DFT results

In experiments on Ta5Si3 (I4/mcm), the volume is 15.76 Å³/atom (diffraction).
Task: estimate the r²SCAN+rVV10 result for α-Ta5Si3 (I4/mcm).
Answer: mean atomic volume 15.7 Å^3/atom

Q: What does r²SCAN give for CdSeO4 (cadmium selenate) (Cmcm, no. 63)?
A: The mean atomic volume is 13.4 Å^3/atom.

In experiments on HfCl4 (P2/c), the volume is 27.35 Å³/atom (diffraction).
Task: estimate the r²SCAN+rVV10 result for HfCl4 (hafnium tetrachloride) (P2/c, no. 13).
Answer: mean atomic volume 26.8 Å^3/atom

Q: What does r²SCAN+rVV10 give for CeSbTi (P4/nmm, no. 129)?
A: The mean atomic volume is 25.1 Å^3/atom.

Task: estimate the HSE06+D3 result for In2S3TeZn (P2/m, no. 10).
Answer: mean atomic volume 24.5 Å^3/atom

When EuMg2 (P63/mmc) is measured, the volume is 30.59 Å³/atom (diffraction).
Q: What does r²SCAN give for C14 Laves phase EuMg2?
A: The mean atomic volume is 29.2 Å^3/atom.

When Ni5Th (P6/mmm) is measured, the volume is 14.02 Å³/atom (diffraction).
Task: estimate the r²SCAN result for CaCu5-type Ni5Th.
Answer: mean atomic volume 13.7 Å^3/atom

Q: What does PBE give for CsRhPb4 (I4/mcm)?
A: The mean atomic volume is 35.7 Å^3/atom.

Q: What does r²SCAN give for As4Au (P2_1/c, no. 14)?
A: The mean atomic volume is 22.6 Å^3/atom.

Q: What does PBE give for Sn3Th4 (I-43d, no. 220)?
A: The mean atomic volume is 31.2 Å^3/atom.

Q: What does r²SCAN give for KO2Sc (R-3m, no. 166)?
A: The mean atomic volume is 13.7 Å^3/atom.

Q: What does r²SCAN give for CuNb2PS2 (P-6m2)?
A: The mean atomic volume is 16.2 Å^3/atom.